DFT results

Compound  Space group  Method  Remark  Result  measured
LaNi2As2  P4/nmm  the RPA on formation and cohesion (on r2SCAN's orbitals)  from grey As  formation energy by the RPA -0.875 eV per atom  -
rock salt calcia  Fm-3m, #225  the RPA on formation and cohesion (on r2SCAN's orbitals)  -  formation energy by the RPA -3.24 eV per atom; cohesive energy by the RPA 5.24 eV per atom  formation enthalpy = -635 kJ/mol, or -3.29 eV/atom (298 K, Kubaschewski thermochemical tables), cohesive energy = 1062 kJ/mol (heats of formation)
CsBrF6  R-3  the RPA on formation and cohesion (on r2SCAN's orbitals)  -  formation energy by the RPA -1.40 eV per atom  -
inverse Heusler Fe$_{2}$CoAl  -  the RPA on formation and cohesion (on r2SCAN's orbitals)  from ferromagnetic hcp Co  formation energy by the RPA -0.214 eV per atom  -
CaCu$_{2}$S$_{2}$  P-3m1, #164  the RPA on formation and cohesion (on r2SCAN's orbitals)  -  formation energy by the RPA -1.12 eV per atom; cohesive energy by the RPA 3.83 eV per atom  -
silicon monophosphide  C2/m, #12  the RPA on formation and cohesion (on r2SCAN's orbitals)  -  formation energy by the RPA -0.17 eV per atom; cohesive energy by the RPA 4.08 eV per atom  SiP (Cmc21): formation enthalpy = -61.9 kJ/mol (298 K)
Ca$_{7}$Zr(BO$_{3}$)$_{6}$  R-3, #148  the RPA on formation and cohesion (on r2SCAN's orbitals)  from hcp Zr  formation energy by the RPA -3.16 eV per atom  -
cubic perovskite strontium metasilicate  -  the RPA on formation and cohesion (on r2SCAN's orbitals)  -  formation energy by the RPA -3.06 eV per atom; cohesive energy by the RPA 5.73 eV per atom  SrSiO3 (C2/c): formation enthalpy = -1633 kJ/mol (298 K, Kubaschewski's thermochemical tables)
Sr2ZnTeO6  C2/m  the RPA on formation and cohesion (on r2SCAN's orbitals)  -  formation energy by the RPA -2.30 eV per atom; cohesive energy by the RPA 4.41 eV per atom  -
Li$_{2}$CaI$_{4}$  C2/m, #12  the RPA on formation and cohesion (on r2SCAN's orbitals)  -  formation energy by the RPA -1.59 eV per atom; cohesive energy by the RPA 2.90 eV per atom  -
zircon (ZrSiO$_{4}$)  -  the RPA on formation and cohesion (on r2SCAN's orbitals)  from hcp Zr  formation energy by the RPA -3.41 eV per atom  formation enthalpy = -2033.4 kJ/mol (zircon)
Zr$_{2}$ZnC  Cmcm, #63  the RPA on formation and cohesion (on r2SCAN's orbitals)  from hcp Zr  formation energy by the RPA -0.68 eV per atom  -
CeHf3O8  P-1  the RPA on formation and cohesion (on r2SCAN's orbitals)  -  formation energy by the RPA -3.68 eV per atom  -
K$_{2}$LiGaF$_{6}$  Fm-3m, #225  the RPA on formation and cohesion (on r2SCAN's orbitals)  -  formation energy by the RPA -3.079 eV per atom  -
sodium orthotellurate  P2$_{1}$/c, #14  the RPA on formation and cohesion (on r2SCAN's orbitals)  -  formation energy by the RPA -1.71 eV per atom; cohesive energy by the RPA 3.47 eV per atom  -
SbAsSe3  P21/c  the RPA on formation and cohesion (on r2SCAN's orbitals)  -  formation energy by the RPA -0.20 eV per atom; cohesive energy by the RPA 2.73 eV per atom  -